First-principles data

PET-OMat-S+D3(BJ) (machine-learned potential) run on 4H-stannic sulfide (P63mc, No. 186), -1.2% [11-20] uniaxial strain finished: volume per atom = 22.5 Å3/atom
DFT-HSE06 run on ScAgSe2 (C2/m) finished: volume per atom = 23.9 Å3/atom
rev-vdW-DF2 run on PtPd2 (Cmcm, No. 63), -3% [001] uniaxial strain finished: volume per atom = 15.1 Å3/atom
DFT-r2SCAN run on AgLa (Pm-3m, No. 221) finished: volume per atom = 27.8 Å3/atom; vs expt.: volume 26.58 Å³/atom (diffraction)
PET-OMat-S+D3(BJ) (machine-learned potential) run on SrCaMgAs2 (Cmc21, No. 36) finished: volume per atom = 25.6 Å3/atom
DFT-HSE06 run on YScS2 (Cm, No. 8) finished: volume per atom = 19.4 Å3/atom
rVV10 run on NiCoS2 (P-4m2, No. 115) finished: volume per atom = 16.7 Å3/atom
PET-OMat-S (machine-learned potential) run on Ag3TaS2Te2 (C2, No. 5) finished: volume per atom = 28.1 Å3/atom
GAM run on Ti2Pt (I4/mmm, No. 139) finished: volume per atom = 16.2 Å3/atom
DFT-r2SCAN run on CdMg2Se2Te (Cmc21, No. 36) finished: volume per atom = 29.2 Å3/atom
DFT-HSE06 run on Ga2AlB3N2P4 (Cm, No. 8) finished: volume per atom = 13.1 Å3/atom
DFT-PBEsol run on KTlSe3 (Cmc21) finished: volume per atom = 28.1 Å3/atom